Computed values

With r2SCAN meta-GGA, we obtain for La2Pt (R-3m) (remark: doubtful: it relaxed to a cell whose proportions differ from the given one's by over 8%) a formation energy of -0.9 eV/atom.
Calculations on cubic VPt3 (Pm-3m) with SOGGA yield a formation energy of -0.5 eV/atom. Experiment gives VPt3 (I4/mmm) a formation enthalpy of -110 kJ/mol, or -0.284 eV/atom (direct synthesis calorimetry at 1473 K).
Calculations on orthorhombic HfZr2Ru4Ge2Si2 (Immm) with r²SCAN-L yield a mean density of states in a window of roughly ±0.4 eV centred on E_F of 0.618 states/eV per atom.
Calculations on oxammite (C2H10N2O5) (+2.4% biaxial strain in the (100) plane) with HSE06+D3 yield a cell length a of 7.777 Å, a length of lattice vector b of 10.51 Å, a cell length c of 3.784 Å, a density ρ of 1.526 g/cm3, a mean nearest-neighbour distance of 1.096 Å and a shortest H–neighbor distance in the first coordination shell of 0.984 Å. In experiments on C2H10N2O5 (P21212), a = 8.035, b = 10.309, c = 3.795 Å (diffraction, on the paper's own axes).
Calculations on face-centered cubic Ar (at 4 GPa) with DFT-LDA yield a cell volume per atom of 24 Å³ per atom.
With DFT-LDA, we obtain for trigonal TiRe2S4Se2 (P3m1) (at 4 GPa) a mean density of states in a window of roughly ±0.2 eV centred on E_F of 0.667 states/eV per atom.
Calculations on tetragonal Ba2AgLiTe2F2 (P-4m2) with GGA-PBEsol yield a threshold energy for strong absorption (10 per micrometer) of 2.837 eV, a reflectance at 589 nm of 24.17 %, a n(589 nm) of 2.934, an extinction coefficient k at 589 nm of 0.039, a n(193 nm) of 1.230 and an extinction coefficient k at 193 nm of 1.329.
Calculations on rhombohedral CaRuPb2O6 (R-3) (R-3 order with 57% unlike pairs) with HISS yield a maximum atom-resolved spin moment of 1.753 μB.
Calculations on orthorhombic SrS3 (Aea2) (+2.4% biaxial strain in the (001) plane) with GGA-PBEsol yield a cell volume per atom of 25 Å³ per atom.
Calculations on Ta5Mo (P-3m1) with BEEF-vdW yield a mean density of states in a window of roughly ±0.2 eV centred on E_F of 1.174 states/eV per atom.
With HSE06 hybrid DFT, we obtain for Ni6Al5Ge (Cmmm) a computed band gap of 0.0 eV.
With PET-OMAD-S (machine-learned potential), we obtain for orthorhombic Sn2Ge2SeTe3 (Cmmm) a bulk modulus K of 51 GPa.